Al4TeSeS2 (P3m1), at 1.5 GPa by rVV10 (remark: without LO-TO splitting) -> highest Γ-point phonon frequency 456 cm-1
Y2InSn5 intermetallic (I4/mmm, No. 139) by MACE-MPA-0 (machine-learned potential) (remark: without LO-TO splitting) -> highest Γ-point phonon frequency 141 cm-1
Al3As2Sb (Imm2), +2% uniaxial strain along [010], other dimensions held by DFT-PBEsol (remark: without LO-TO splitting) -> highest Γ-point phonon frequency 340 cm-1
titanium hafnium molybdenum silicide (Ti2HfMoSi4) (Pmm2, No. 25) by PET-OMat-S (machine-learned potential) (remark: without LO-TO splitting) -> highest Γ-point phonon frequency 387 cm-1
ordered Mg0.5Zn0.5O (P3m1, No. 156) by DFT-r2SCAN (remark: without LO-TO splitting) -> highest Γ-point phonon frequency 541 cm-1
vanadium hafnium tantalum oxide (VHf2TaO8) (P2/m, No. 10) by SevenNet-l3i5 (machine-learned potential) (remark: without LO-TO splitting) -> highest Γ-point phonon frequency 759 cm-1
Ge3N4 (P31c, No. 159), (0001) in-plane biaxial strain of -1.6% by DFT-r2SCAN (remark: without LO-TO splitting) -> highest Γ-point phonon frequency 918 cm-1 [lab value: unstrained Ge3N4 (Fd-3m): highest zone-centre phonon = 856 cm⁻¹ (powder, Raman spectroscopy)]
gold bromide (AuBr) (P4_2/ncm, No. 138) by r²SCAN+D4 (remark: without LO-TO splitting) -> highest Γ-point phonon frequency 243 cm-1
platinum silicide (PtSi) (F-43m, No. 216), at 12 GPa by DFT-PBEsol (remark: without LO-TO splitting) -> highest Γ-point phonon frequency 415 cm-1
δ′-NbN (P63/mmc), -1% uniaxial strain along [0001] by PET-OMAD-S (machine-learned potential) (remark: without LO-TO splitting) -> highest Γ-point phonon frequency 664 cm-1
zirconium platinum sulfide (ZrPtS4), two-dimensional structure, +1% in-plane uniaxial strain perpendicular to the shortest lattice vector by DFT-PBEsol (remark: without LO-TO splitting) -> highest Γ-point phonon frequency 331 cm-1
B1 FNa, +2% uniaxial deformation along [110] by MACE-MPA-0 (machine-learned potential) (remark: without LO-TO splitting) -> highest Γ-point phonon frequency 213 cm-1 [lab value: unstrained FNa (Fm-3m): highest zone-centre phonon = 250.5 cm⁻¹]
cesium chromium sulfide (Cs4Cr2S5) (Cm, No. 8) by PET-OMat-S (machine-learned potential) (remark: without LO-TO splitting) -> highest Γ-point phonon frequency 439 cm-1
ordered Mg0.5Cd0.5Te (P3m1, No. 156), (0001) in-plane biaxial strain of +0.75% by DFT-PBEsol (remark: without LO-TO splitting) -> highest Γ-point phonon frequency 242 cm-1
C5HfSi4 (R3m, No. 160) by PET-OMat-S (machine-learned potential) (remark: without LO-TO splitting) -> highest Γ-point phonon frequency 885 cm-1
rock-salt InN (Fm-3m, No. 225) by DFT-PBEsol (remark: without LO-TO splitting) -> highest Γ-point phonon frequency 277 cm-1 [lab value: InN (F-43m): highest zone-centre phonon = 457 cm⁻¹ (film, Raman scattering)]
BaSe2 (I4/mmm) by PET-OMAD-S+D3(BJ) (machine-learned potential) (remark: without LO-TO splitting) -> highest Γ-point phonon frequency 271 cm-1
ordered Mg0.5Zn0.5 (P-6m2, No. 187), (0001) in-plane biaxial strain of +0.75% by DFT-r2SCAN (remark: without LO-TO splitting) -> highest Γ-point phonon frequency 261 cm-1
sodium copper fluoride (NaCuF2) (P4/mmm, No. 123) by SevenNet-l3i5 (machine-learned potential) (remark: without LO-TO splitting) -> highest Γ-point phonon frequency 283 cm-1
ordered Sc0.5Al0.5N (P4/mmm, No. 123), (110) in-plane biaxial strain of +1.6%, no out-of-plane cell relaxation by DFT-PBEsol (remark: without LO-TO splitting) -> highest Γ-point phonon frequency 593 cm-1
Al2NP (P-4m2, No. 115) by PET-OMAD-S (machine-learned potential) (remark: without LO-TO splitting) -> highest Γ-point phonon frequency 534 cm-1
AuCu2Sn3 intermetallic (P-3m1, No. 164) by PET-OMat-S (machine-learned potential) (remark: without LO-TO splitting) -> highest Γ-point phonon frequency 213 cm-1
indium gallium aluminum antimonide (In2Ga2AlSb5) (R3m, No. 160), (0001) in-plane biaxial strain of -0.75% by MACE-MPA-0+D3(BJ) (machine-learned potential) (remark: without LO-TO splitting) -> highest Γ-point phonon frequency 295 cm-1
ordered AlAs0.25Sb0.75 (R3m, No. 160), (0001) in-plane biaxial strain of +3% by DFT-r2SCAN (remark: without LO-TO splitting) -> highest Γ-point phonon frequency 351 cm-1